First-principles data

Within DFT (PBEsol), KGaBr₃ [C2/m, no. 12] (keeping the RbGaBr₃ lattice) is found to have a theoretical direct gap Eg,dir of 3.014 eV.

Within BEEF-vdW, VZrCN [P4/nmm, no. 129] is found to have a ΔEf of -1.00 eV atom⁻¹.

Pd₂Cd₃ [P3̄m1, no. 164] was studied in SG4, where its lowest optical phonon frequency at Γ (imaginary shown as negative) equals 83.28 cm-1.

infinite-layer CaCuO₂ was studied in PBEsol+DMFT, where its highest long-lived on-site d-electron moment in the paramagnetic (PM) phase equals 0.230 Bohr magnetons, its largest instantaneous d-shell magnetic moment equals 0.790 Bohr magnetons and its mass enhancement m*/m equals 2.048.

Ba₃STe₂ [I4/mmm, no. 139] was studied in DFT (r2SCAN), where its hole eff. mass (directional harmonic avg.) equals 0.433 m0.

Within DFT (r2SCAN), Sc2SbTe [P-6m2] is found to have a D(E) averaged from about 0.2 eV below to about 0.2 eV above EF of 0.458 states/eV per atom, an avg. Fermi velocity vF of 4.498 10⁵ m/s, a Drude ħω_p (rms average over x, y and z) of 3.224 eV, a basal-plane Drude plasma energy ħω_p of 2.952 eV, a ħω_p,c of 3.708 eV and a direction-averaged ρλ of 22.41 10⁻¹⁶ Ω m².

CdZn₃TeSe₃ [Pm, no. 6] was studied in hybrid DFT (HSE06), where its ΔEf equals -0.76 eV atom⁻¹.

Experiment gives Zn (P63/mmc) a plasma energy of 10.01 eV and a plasma energy of 10 eV. hcp Zn was studied in DFT-LDA, where its D(E) averaged from about 0.4 eV below to about 0.4 eV above EF equals 0.175 states/eV per atom, its Drude ħω_p (rms average over x, y and z) equals 8.273 eV, its basal-plane Drude plasma energy ħω_p equals 6.850 eV, its ħω_p,c equals 10.56 eV, its direction-averaged ρλ equals 11.57 10⁻¹⁶ Ω m² and its (ρλ)_ab equals 16.07 10⁻¹⁶ Ω m².

Within DFT (PBEsol), Co₂CuAl [I4/mmm, no. 139] is found to have a stiffness matrix element C12 of 154.5 GPa, a stiffness matrix element C13 of 170.5 GPa, a stiffness matrix element C33 of 185.5 GPa, a stiffness matrix element C44 of 129.4 GPa, a largest atomic spin magnetic moment of 1.002 Bohr magnetons and a Hill-averaged Poisson ratio of 0.347.

Ga5AlSb6 [C222] was studied in DFT (PBEsol), where its ΔEf equals -0.12 eV atom⁻¹.

La₂ZnPtO₆ [R3̄, no. 148] was studied in evGW@r2SCAN, where its theoretical band-gap energy equals 4.18 eV.

Within PET-OMAD-S (machine-learned potential), MgHgS2 [P-4m2] (remark: without LO-TO splitting) is found to have a highest phonon wavenumber at q = 0 (without LO–TO splitting) of 346 cm-1.

Rb2Na4Ag2S3O [Pm] was studied in DFT (PBEsol) (remark: doubtful: it relaxed to a cell whose proportions differ from the given one's by over 8%), where its ΔEf equals -0.86 eV atom⁻¹.

Rb₂La₂SSe₃ [P3m1, no. 156] was studied in hybrid DFT (HSE06), where its theoretical band-gap energy equals 3.11 eV.

LaCuBi2 [P4/nmm] was studied in PET-OMat-S (machine-learned potential) (remark: without LO-TO splitting), where its highest phonon wavenumber at q = 0 (without LO–TO splitting) equals 133 cm-1.

SnSc₄S₇ [P3̄m1, no. 164] was studied in vdW-DF2, where its hole eff. mass (directional harmonic avg.) equals 1.143 m0.

Within rev-vdW-DF2, Sb₂S₂Te [R3̄m, no. 166] is found to have an electron effective mass m* of 0.14 m0.

YSbO₃ [R3m, no. 160] was studied in DFT (PBEsol), where its ΔEf equals -2.50 eV atom⁻¹.

Within DFT (PBEsol), NiCu₃In₂ [P3̄m1, no. 164] is found to have a theoretical band-gap energy of 0.00 eV.

BiSbSTeSe [Cm, no. 8] (under biaxial strain of +2% in the (100) plane, other dimensions fixed) was studied in DFT-LDA (remark: doubtful: the k-points may have missed a band edge, or a crossing of bands), where its theoretical direct gap Eg,dir equals 0.386 eV.

LaAuPdIn [R3m, no. 160] was studied in hybrid DFT (HSE06), where its theoretical band-gap energy equals 0.00 eV.

Fe₂NiPb [F4̄3m, no. 216] was studied in vdW-DF, where its net spin moment equals 1.40 μB/atom.

Within MACE-MPA-0 (machine-learned potential), RbK₄CuO₂Se [P4/mmm, no. 123] (remark: without LO-TO splitting) is found to have a highest phonon wavenumber at q = 0 (without LO–TO splitting) of 628 cm-1.

Within GW (G₀W₀@HSE06), Al₂Tl₂SSe₃ [P3m1, no. 156] (ε_biax = -3% in the (0001) plane) is found to have a theoretical band-gap energy of 0.45 eV.

When NiMn (Pm-3m) is measured, a = 2.97 Å (β, cubic, powder, precipitate isolated from aged Fe-Ni-Mn martensite, X-ray diffraction). B2 NiMn was studied in DFT (r2SCAN), where its lattice constant a equals 2.919 Å, its density equals 7.583 g cm⁻³ and its average nearest-neighbour interatomic distance equals 2.528 Å.

BaCa3Pd [Pm-3m] was studied in DFT-LDA (remark: doubtful), where its D(E) averaged from about 0.2 eV below to about 0.2 eV above EF equals 0.860 states/eV per atom.

Within evGW@r2SCAN, VF₅ [P4/n, no. 85] (under 6 GPa pressure) is found to have a theoretical direct gap Eg,dir of 9.085 eV.

Within DFT (r2SCAN), VMo₃N₄ [P6̄m2, no. 187] (applied [0001]–[11̄00] shear of +3.6%) is found to have an average nearest-neighbour interatomic distance of 2.087 Å, a shortest Mo–X distance (X in the first shell) of 2.090 Å and a longest center-to-vertex distance in the Mo coordination polyhedron of 2.281 Å.

InGaSSe [R3m] (-1% biaxial strain in the (0001) plane) was studied in HSE06+D3(BJ), where its theoretical band-gap energy equals 1.73 eV.

CuInTe₂ [Cm, no. 8] was studied in DFT (r2SCAN), where its D(E) averaged from about 0.4 eV below to about 0.4 eV above EF equals 0.122 states/eV per atom and its highest Γ-point phonon frequency of the simulation cell equals 192.4 cm-1.

When unstrained InTe (I4/mcm) is measured, the band gap is 0.22 eV (polycrystal, optical absorption). Within r2SCAN+D3(BJ), InTe [R3m] (-4.5% biaxial strain in the (0001) plane) is found to have a theoretical band-gap energy of 1.11 eV.

Within DFT (r2SCAN), Sc₅AlN₆ [Cmmm, no. 65] (remark: doubtful) is found to have a lowest optical phonon frequency at Γ (imaginary shown as negative) of -116.7 cm-1.